Calculated properties

According to r2SCAN, Sc₆Pd₁₆Ge₇ (scandium palladium germanide) in Fm3̄m has an incompressibility of 145 GPa.
According to r2SCAN, the (211) surface of AgTiO2F in I4/mcm (remark: perhaps lowered by a distortion) has a γ_surf of 0.58 J/m2.
At the the study of adsorption in HSE06+D4 (starting from r²SCAN's structures) level, the (111) surface plane of MgTaZn₆ intermetallic in Fm3̄m shows a Cl adsorption energy (HSE06+D4) of -2.26 eV, an OH adsorption energy (HSE06+D4) of -1.75 eV and an E_ads(Cl) − E_ads(OH) (HSE06+D4) of -0.51 eV.
At the r2SCAN level, the (100) surface plane of YPd intermetallic in P2₁3 shows a γ_surf of 0.82 J/m2.
At the r2SCAN level, the (0001) surface plane of In₂Zr₆C₃S₆ in R3̄ shows a γ_surf of 0.08 J/m2.
According to r2SCAN, Ba4GeSi in P4/mmm has a ρ of 4.21 g cm⁻³, an E_compound − E_competing phases of 34 meV per atom and a cohesive energy per atom of 3.29 eV per atom.
At the r2SCAN level, the (0001) surface of Sc3W8N16 in R-3m shows a WF of 7.21 eV.
At the r2SCAN level, Nd₂Ir₂O₇ (neodymium iridium oxide) in Imm2 (no spin) (remark: 4f levels left out) shows a calculated band gap Eg of 0.00 eV. Experimentally, Nd2Ir2O7 (pyrochlore, Fd-3m) has a band gap of 0.04 eV (5 K, optical conductivity).
At the r²SCAN, quasi-harmonic to first order level, Mo₂GaB₂ (molybdenum gallium boride) in Pmmn shows a r2SCAN-calculated average linear thermal expansivity at T = 300 K of 7.3 10⁻⁶/K, an average linear thermal expansion coefficient from 300 to 1000 K calculated with r2SCAN of 8.4 10⁻⁶/K, a r2SCAN-calculated mean Grüneisen constant at 300 K of 1.84, a constant-volume thermal pressure coefficient at 300 K from the r2SCAN functional of 5.39 MPa/K, a r2SCAN lattice thermal expansion coefficient (1/a)(da/dT) at 300 K of 3.1 10⁻⁶/K and an αb (300 K, r2SCAN) of 8.0 10⁻⁶/K.
According to r2SCAN, Pr₃Nd₂Pt₂Bi intermetallic in Fmm2 has a ρ of 9.33 g cm⁻³, an E_compound − E_competing phases of 23 meV per atom and a density of states at the Fermi level of 0.85 per eV per atom.
At the r²SCAN+rVV10 level, Cu4Te5Se in Pmmn shows a total magnetic moment per atom of 0.00 μ_B/atom.
At the r2SCAN level, the (102) surface plane of MgNiIr₅CdB₂ in P2/m shows a γ_surf of 2.11 J/m2.
According to r2SCAN, the (101̄2) surface plane of Sc₂TaCO₂ in P6₃/mmc has a γ_surf of 0.83 J/m2.
At the r2SCAN level, Ca₆Mg₁₆Zn₇ intermetallic in Fm3̄m shows a ρ of 2.74 g cm⁻³, an E_compound − E_competing phases of -1 meV per atom, a cohesive energy per atom of 1.89 eV per atom and a density of states at the Fermi level of 0.51 per eV per atom.
At the r2SCAN level, Sc₃O (scandium oxide) in P3̄m1 shows an incompressibility of 80 GPa.
At the r2SCAN level, the (10-11) surface of LaCo2Al9 in P6/mmm (remark: perhaps lowered by a distortion) shows a γ_surf of 0.86 J/m2.
According to HSE06, InZr3N2 in P63/mmc has a calculated band gap Eg of 0.00 eV.
According to r2SCAN, post-perovskite MgGeO₃ has a ρ of 5.29 g cm⁻³, an E_compound − E_competing phases of 135 meV per atom and a cohesive energy per atom of 5.01 eV per atom. Experiment gives MgGeO3 (ilmenite, R-3) a density of 4.97 g/cm³.
At the HSE06 level, ThHf₂O₆ (thorium hafnium oxide) in C2/c shows an optical permittivity ε_opt of 4.00, a min ω_opt(Γ) of 100 cm-1 and a top of the phonon spectrum at Γ with the LO–TO correction applied of 787 cm-1.
According to RPBE, the (010) surface of LaOs2Si in Cmcm (remark: on the La side of (010), next to La) has a RPBE energy barrier for dissociative chemisorption of N₂(g) of 0.19 eV.
According to r²SCAN+U, CuTi₁₁O₂₄ (copper titanium oxide) in Immm has a max. atomic moment of 0.89 μB, a magnetization of 0.00 T, a spin polarization ratio at the Fermi energy (absolute value) of 0.00 % and an energy advantage of parallel spin alignment over the best alternative arrangement of -37 meV per magnetic atom.
At the r²SCAN, with faces that a learned potential relaxed and DFT didn't level, Mo in Im-3m shows a 5 nm particle formation energy from slabs optimized with a machine learning potential rather than DFT of 0.428 eV per atom.
According to RPBE, the (010) surface plane of ZnGa₅HfN₇ (zinc gallium hafnium nitride) in Cm has a RPBE E_ads(CH₄, molecular) of -0.18 eV.
According to r2SCAN, Nd2Ni12As7 in P-6 has an incompressibility of 153 GPa.
At the r2SCAN level, YAlO₃ (yttrium aluminum oxide) in Ia3̄ shows an average volume per atom of 11.7 A^3/atom. Experimentally, YAlO3 (P63/mmc) has a volume of 12.34 Å³/atom (diffraction).
According to r²SCAN+rVV10, with faces that a learned potential relaxed and DFT didn't, Ba₃Ir₂O₉ (barium iridium oxide) in R3̄c has a 5 nm particle formation energy from slabs optimized with a machine learning potential rather than DFT of -1.894 eV per atom.
At the r²SCAN+rVV10 level, MnF₂ (manganese fluoride) in P3̄m1 shows a ρ of 4.00 g cm⁻³, an E_compound − E_competing phases of 110 meV per atom and a cohesive energy per atom of 4.53 eV per atom. In experiments on MnF2 (P42/mnm), the cohesive energy is 4.44 eV per atom (heats of formation). In experiments on MnF2 (rutile, P42/mnm), the density is 3.922 g/cm³ (298 K, pycnometry).
At the HSE06 level, AlV₂O₆F·2H₂O in C2/m shows a calculated smallest direct gap of 4.45 eV.
At the r²SCAN+rVV10 level, Sc₃AlO₆ (scandium aluminum oxide) in R3̄ shows a heat of formation of -3.78 eV per atom.
According to r²SCAN+rVV10, the (100) surface of Sn3GeSe4 in Pm (against: TiO2) has an ionization potential (semilocal DFT) of 4.63 eV and a depth of the conduction band minimum below the vacuum level in semilocal DFT of 3.77 eV.
According to r²SCAN+U, Pb₂ZnNi₃O₆ (lead zinc nickel oxide) in P4/nmm has a max. atomic moment of 1.66 μB, a magnetization of 0.00 T and an energy advantage of parallel spin alignment over the best alternative arrangement of -88.4 meV per magnetic atom.
At the r2SCAN level, TbRuAsO in P4/nmm shows a heat of formation of -2.08 eV per atom.